Calculated properties

AgBiSeTe [R3m], biaxially strained by -1.2% in the (11-20) plane by CHGNet 0.3.0 (machine-learned potential) → volume 32.0 Å³/atom
zinc-blende Si0.5Ge0.5 [F-43m], +2.4% (110) biaxial strain, out-of-plane dimension fixed by PET-OMAD-S (machine-learned potential) → lowest optical phonon at the zone centre (negative if imaginary) 380.4 cm⁻¹
TaV2WO8 [Cmm2], with the lattice vectors of TaNb2WO8 by DFT-r2SCAN → net magnetic moment 0.42 μB/atom
CaCoCl5 [C2/c] by DFT-PBEsol → volume 22.1 Å³/atom
CdCo2O3 [P3m1], P = 16 GPa by RPBE → net magnetic moment 0.87 μB/atom
D022 TaAl3 [I4/mmm], +1% uniaxial strain along [001] by EAM (force field) → energy relative to the unstrained cell 0.257 meV/atom, uniaxial stress, positive in tension 0.507 GPa
Sr2SnNbO6 [P4/mmm] by SevenNet-l3i5 (machine-learned potential) → elastic constant C44 53.22 GPa
AgCuAs2S2 [Pmn2_1], biaxially strained by +0.5% in the (001) plane by MACE-MPA-0 (machine-learned potential) → energy relative to the unstrained cell 0.157 meV/atom, mean in-plane stress, positive in tension 0.225 GPa
Li4NbO4 [I4/m], uniaxial strain ∥ [100]: +3% by DFT-PBEsol → energy relative to the unstrained cell 2.135 meV/atom, uniaxial stress, positive in tension 2.371 GPa
ordered CdSe0.5Te0.5 [P3m1], biaxially strained by -0.5% in the (11-20) plane by DFT (LDA) → lattice constant a 4.387 Å, lattice constant c 7.170 Å, density 5.962 g/cm³, mean distance to the nearest neighbour 2.649 Å, shortest distance from Te to its first shell of neighbours 2.741 Å, longest distance from Te to its first shell of neighbours 2.779 Å
Na6Cl5I [Cmmm], biaxially strained by +1% in the (001) plane by DFT-PBEsol → calculated band gap 4.41 eV
ordered Zr0.25Hf0.75Si [Cmc2_1], Cmc21 ordered phase, 50% dissimilar pairs by DFT (LDA) (remark: doubtful: it includes the strain energy of another functional's geometry) → energy relative to the Cmc21 order with 40% unlike pairs 0.293 meV/atom
rock-salt zinc oxide, biaxially strained by +0.5% in the (001) plane by DFT (LDA) (remark: without LO-TO splitting) → highest zone-center phonon frequency 268 cm-1; vs lab value: unstrained ZnO (P63mc): highest zone-centre phonon = 551.7 cm⁻¹ (single crystal, 10 K, inelastic neutron scattering)
L10 NiZn [P4/mmm], biaxially strained by -1.6% in the (001) plane by DFT-PBE → lattice constant a 2.673 Å, lattice constant c 3.360 Å, density 8.582 g/cm³, mean distance to the nearest neighbour 2.529 Å, shortest distance from Zn to its first shell of neighbours 2.529 Å, longest distance from Zn to its first shell of neighbours 2.673 Å; vs lab value: unstrained NiZn (L1_0, P4/mmm): a = 3.87 Å (face-centred tetragonal cell)
defect chalcopyrite zinc thiogallate, biaxially strained by +2% in the (001) plane by DFT-r2SCAN → volume 21.3 Å³/atom
TiSnSe4 [P3m1], +2% biaxial strain in the (0001) plane by DFT (LDA) → volume 23.2 Å³/atom
WSnS4 [Pmma], uniaxial strain ∥ [010]: +0.5% by PBE+D3(BJ) → volume 20.1 Å³/atom
ordered HfSe1.5S0.5, 2D form, uniaxial Δa/a_0 = +1.6% at fixed transverse dimensions, with a the shortest lattice vector by revTPSS → mean electron effective mass 0.33 m_e
BeCo2Ge [Fm-3m] by DFT-PBEsol (remark: doubtful) → density of states within about 0.2 eV of the Fermi level 0.490 states/eV per atom
PtNiTe2 [R3m] by optB88-vdW → density of states within about 0.2 eV of the Fermi level 0.543 states/eV per atom, mean Fermi velocity 6.466 10⁵ m/s
TiTa2Nb2N5 [R3m] by DFT-PBE → volume 10.6 Å³/atom
germanium (Ge) [Cmcm] by DFT-PBE → density 4.683 g/cm³, mean distance to the nearest neighbour 2.480 Å, lattice constant a 4.074 Å, lattice constant b 11.31 Å, lattice constant c 13.42 Å, mean distance from the Ge site to its 4 nearest neighbours 2.498 Å; vs lab value: Ge (diamond cubic, Fd-3m): density = 5.36 g/cm³
germanium selenide (GeSe), 2D form by DFT-PBE → ionization energy 4.53 eV
In6As3SbP2 [P31m], -2% uniaxial strain along [0001] by DFT-PBE (remark: doubtful: the gap is so narrow that the bands may be crossed or inverted) → calculated smallest direct gap 0.077 eV
rutile titanium dioxide [P4_2/mnm] by DFT-r2SCAN (remark: doubtful) → mean electron effective mass 0.88 m_e; vs lab value: TiO2 (anatase, I41/amd): electron mass = 1 m_e (single crystal)
MgInP2C2 [Pmm2] by PET-MAD-S 1.6 (machine-learned potential) (remark: without LO-TO splitting) → highest zone-center phonon frequency 1180 cm-1
HfSnO4 [Pmmm], with the lattice vectors of HfTiO4 by LAK → calculated smallest direct gap 3.882 eV
RbEu2Ta3O10 [P4/mmm] by PBE+U → net magnetic moment 0.88 μB/atom
Ga2AlP2As [P3m1] by mBJ → calculated band gap 2.25 eV
Cu2MnF8 [P2_1/c] by PBE+U → largest spin moment on one atom 3.210 μB
SRO (SrRuO3) [I4/mcm], uniaxial strain ∥ [100]: +1.5% by DFT-PBEsol → lattice constant c 7.882 Å, density 6.575 g/cm³, mean distance to the nearest neighbour 2.086 Å, shortest distance from O to its first shell of neighbours 1.971 Å, longest distance from O to its first shell of neighbours 1.981 Å, mean transverse strain -0.475 %; vs lab value: unstrained SrRuO3 (orthorhombic, Pnma): density = 6.484 g/cm³
PbSc2B2O7 [R32] by DFT (LDA) (remark: doubtful) → mean electron effective mass 1.92 m_e